Calculated properties

Calculations on HfWSi in Ima2 with HISS yield a theoretical VBM–CBM gap of 0.0 eV.
With HSE, we obtain for K3NaMoWO8 in P3m1, trigonal a theoretical VBM–CBM gap of 6.3 eV.
Calculations on Li6S2Se in I4/mmm, tetragonal with r²SCAN yield a theoretical VBM–CBM gap of 3.7 eV.
With GGA-PBEsol, we obtain for Au3AsTe4 in I-42m, tetragonal (+2.25% biaxial strain in the (001) plane) a theoretical VBM–CBM gap of 0.0 eV.
With TASK, we obtain for CsAlSi in P-6m2, hexagonal (on the lattice of RbAlSi) a theoretical VBM–CBM gap of 0.5 eV.
With PBEsol+DMFT, we obtain for Cu2MoBr6 in R-3, rhombohedral (+2.4% biaxial strain in the (0001) plane) a theoretical VBM–CBM gap of 0.0 eV.
With HISS, we obtain for NiAg7 in Fm-3m, cubic a theoretical VBM–CBM gap of 0.0 eV.
With HSE, we obtain for tungsten ditelluride in R3m, rhombohedral (-1.5% biaxial strain in the (0001) plane) a theoretical VBM–CBM gap of 1.4 eV. Experimentally, WTe2 (6-layer polytype, Pmn21) has a band gap of 0.03 eV (film, doped, 2 layers, 10 K, ARPES).
With GGA-PBEsol, we obtain for MgMnAu3Sn in R3m, rhombohedral (remark: not the ground state) a theoretical VBM–CBM gap of 0.0 eV.
With DD-RSH-CAM, we obtain for BeZn3O4 in P-4m2, tetragonal a theoretical VBM–CBM gap of 4.7 eV.
Calculations on aluminum antimonide with HSE yield a theoretical VBM–CBM gap of 1.8 eV. When AlSb (F-43m) is measured, the band gap is 1.6 eV (zincblende, 0 K).
Calculations on Mg2SnGeO6 in R3 with DD-PBE0 yield a theoretical VBM–CBM gap of 6.1 eV.